First-principles data

Compound	Space group	System	Functional	Remark	Result	lab value
Ga2Co	P4/mmm	-	r²SCAN	-	e-ph resistivity at 300 K (I ∥ ab) 7.735 μΩ·cm; ρph(300 K) along c 16.23 μΩ·cm; electron-phonon coupling constant λ 0.360; electron mean free path at 300 K 12.43 nm	-
γ-cesium lead triiodide	-	-0.5% equibiaxial strain in (001)	r²SCAN+SOC	-	calculated band-gap energy 2.21 eV	-
Cu3Te2	P-3m1	-	HSE06	-	mean atomic volume 19.9 Å^3/atom	-
NbPt2	Fd-3m	-	optB86b-vdW	-	mean atomic volume 16.6 Å^3/atom	NbPt2 (Immm): volume = 15.60 Å³/atom (diffraction)
magnesium telluride	R3m	under 1.5 GPa pressure	PBEsol	without LO-TO splitting	highest Γ-point phonon frequency 282 cm⁻¹	-
Ga2InNAs2	Imm2	-	PET-OMAD-S (machine-learned potential)	-	bulk elastic modulus 81 GPa	-
AgLuBaSe3	Cmcm	-	WC	-	me* 0.59 mₑ	-
Ba2Se3S	P1	-	PBEsol	-	mean atomic volume 30.9 Å^3/atom	-
KInS	Pnma	-	PBEsol	-	DOS near EF (about ±0.4 eV) 0.219 states/eV per atom; arithmetic mean of the Voigt and Reuss shear moduli 11.23 GPa; isotropic Young's modulus in the Voigt–Reuss–Hill (VRH) scheme 30.14 GPa; Poisson's ratio (Hill) 0.342; longitudinal sound velocity vl (polycrystalline) 3.478 km s⁻¹; speed of sound (shear waves, polycrystal) 1.703 km s⁻¹	-
CaAu2Ag2	I4/mmm	-	PET-OMat-S (machine-learned potential)	without LO-TO splitting	highest Γ-point phonon frequency 144 cm⁻¹	-
TaNb3SbN3	Cm	-	PET-OMAD-S (machine-learned potential)	-	mean atomic volume 14.1 Å^3/atom	-
AlKS2	Ama2	-	PBEsol	-	static dielectric constant 9.8	-